Simulation summary

[hybrid DFT (HSE06)] K1 Li1 Se2 (P6₃/mmc, No. 194), lattice parameters set to KLiS₂ values: calculated minimum direct band gap = 1.003 eV
[CHGNet 0.3.0 (machine-learned potential)] Na2 O3 Zn2 (P2₁/c, No. 14), -3.6% equibiaxial strain in (100): volume = 12.8 A^3/atom [measured: unstrained Na2 O3 Zn2 (P21/c): volume = 12.91 Å³/atom (diffraction)]
[SevenNet-l3i5 (machine-learned potential)] Co9 Ta2 W1 (P3̄m1, No. 164): volume = 11.9 A^3/atom
[DFT-PBEsol] Bi1 F2 N2 P1, two-dimensional crystal: VBM depth below vacuum = 5.35 eV
[PET-MAD-S 1.6 (machine-learned potential)] Al3 As5 Ga3 N1 (Pm, No. 6), uniaxial strain ε = -2.4% along [001]: volume = 20.1 A^3/atom
[LAK] Al1 La2 O6 Sc1 (Fm3̄m, No. 225), lattice parameters set to La₂FeAlO₆ values: calculated energy band gap = 3.89 eV
[DFT-PBE] Ge3 Pb1 Si2 (Cm, No. 8), +0.75% equibiaxial strain in (100): volume = 25.6 A^3/atom
[DFT-PBEsol] alpha-Li₃Sb: volume = 19.4 A^3/atom [measured: volume = 19.88 Å³/atom (diffraction)]
[PET-MAD-S 1.6 (machine-learned potential)] S1 Se1 Sn1, two-dimensional crystal, lattice parameters set to WSSe values: lowest optical phonon frequency at Γ (imaginary shown as negative) = 62.53 cm⁻¹
[DFT-PBE] WC-type HfS: volume = 17.3 A^3/atom
[DFT-PBEsol] SnGeSi2O8 (Pmmm), +1.5% uniaxial strain along [010]: volume = 9.4 A^3/atom
[DFT-PBE] Ge2 Si1 Sn1 (R3m, No. 160) (remark: doubtful): density of states within about 0.2 eV of the Fermi energy = 0.057 states/eV per atom